DFT results

SnCs2BrI3 in Immm, Se(I) center (6-fold site), substituted fraction x = 1/15 by r2SCAN => a 5.801 Å, lattice constant b 5.982 Å, c lattice constant 19.39 Å, ⟨d⟩ from the doped site to its 2 NNs 2.653 Å, change in cell volume per atom -3.700 %
TcKCl3 in Cc, S(Cl) center (site 1 of 6), substituted fraction x = 1/24 by r2SCAN => a 8.439 Å, lattice constant b 14.04 Å, c lattice constant 8.707 Å, ⟨d⟩ from the doped site to its 2 NNs 2.312 Å, change in cell volume per atom -0.346 %
MnMoV2 in P4/mmm, v(Mo)^{0} center, supercell size: 32 atoms by PBEsol => DOS within ~0.4 eV of EF 0.745 states/eV per atom
AuAgS2 in P21/c, V(Au)^{0} center, supercell size: 32 atoms by PBEsol => calculated highest occupied to lowest unoccupied eigenvalue gap 0.000 eV
GaNi3Mn, thin (110)-oriented layer, film thickness ~8 Å, plane indexed on the ordered lattice by HISS (remark: doubtful) => WF 4.32 eV
Zr2Ni2Sn in P42/mnm, (100) surface, 3.5 Å film by r2SCAN => surface energy γ 1.98 J/m2
AgCo in P3m1 by PBEsol => calculated VBM–CBM gap 0.00 eV
InMgBa4 in P4/mmm, (110) slab, t_film = 12.0 Å by r2SCAN (remark: doubtful) => DOS within ~0.2 eV of EF 1.093 states/eV per atom
ordered Hf0.6Zr0.4S1.6Te0.4, 2D sheet by r2SCAN => VBM depth below vacuum 5.35 eV
Y3PtAu2In3 in P31m, neutral H interstitial, 27-atom cell, from the pure elements by SevenNet-0 (machine-learned potential) => energy of formation -0.21 eV
Zn2Au2Ti in Cmcm, (110) slab, t_film = 8.2 Å by r2SCAN+SOC => surface energy γ 1.43 J/m2
TiTe2 in R-3m, V(Ti)^{0} center, supercell size: 36 atoms by HSE12s => DOS within ~0.4 eV of EF 0.280 states/eV per atom
BaVNiP2 in I-4m2 by MACE-MPA-0 (machine-learned potential) => formation energy from the elements -0.88 eV per atom
VB3 in C2/m by PBEsol => calculated VBM–CBM gap 0.00 eV
AlGaTe5 in I-4 by LDA => average electron effective mass 0.19 m0
PtNiO3 in R-3, (11-20) slab, t_film = 7.7 Å by PBEsol (remark: not the ground state) => surface energy γ 1.36 J/m2
Pd5Se2 in C2/c, (001) slab, t_film = 8.2 Å by optB88-vdW => WF 5.00 eV
ordered InAs0.4Sb0.6 in R-3m by MACE-MPA-0 (machine-learned potential) (remark: without LO-TO splitting) => highest-frequency Γ mode without LO–TO splitting 109 cm^-1
Mg3Cd3S2Se4 in Cm, neutral Se vacancy (site 4 of 4), 36-atom cell by r2SCAN+rVV10 => calculated largest energy gap near the Fermi level 2.090 eV, calculated highest occupied to lowest unoccupied eigenvalue gap 2.090 eV
Al3MgSrSi in P3m1 by PET-MAD-S 1.6 (machine-learned potential) => Hill-averaged shear modulus GH 28.32 GPa, Young's modulus (Voigt–Reuss–Hill average) 70.55 GPa, Γ-point frequency of the computational cell's topmost phonon branch 325.6 cm^-1, ΔH_mix relative to SrMgSi4 (P6/mmm) and SrMgAl4 (P6/mmm) -31.52 meV per atom, Poisson's ratio (Hill) 0.246, polycrystalline longitudinal elastic wave velocity vl 5.430 km s⁻¹
Nb5Si3 in Fmmm, Y(Nb) center (site 3 of 3), substituted fraction x = 1/20 by optB86b-vdW (remark: doubtful: it includes the strain energy of another functional's geometry) => substitution energy E_sub 0.56 eV
ZnTe in C222 by SevenNet-l3i5 (machine-learned potential) => volume 26.6 A^3/atom [lab value: ZnTe (F-43m): volume 28.22 Å³/atom (diffraction)]
Mn3Cs2Te4 in Ibam, V(Mn)^{0} center (site 2 of 2), supercell size: 36 atoms by LC-ωPBE (remark: not the ground state; doubtful: the k-mesh, or the interpolation on it, may be too coarse) => calculated largest energy gap near the Fermi level 3.812 eV, calculated highest occupied to lowest unoccupied eigenvalue gap 3.812 eV
hexagonal GaS by DD-RSH-CAM => calculated largest energy gap near the Fermi level 2.721 eV, calculated highest occupied to lowest unoccupied eigenvalue gap 2.721 eV [lab value: band gap 2.5 eV]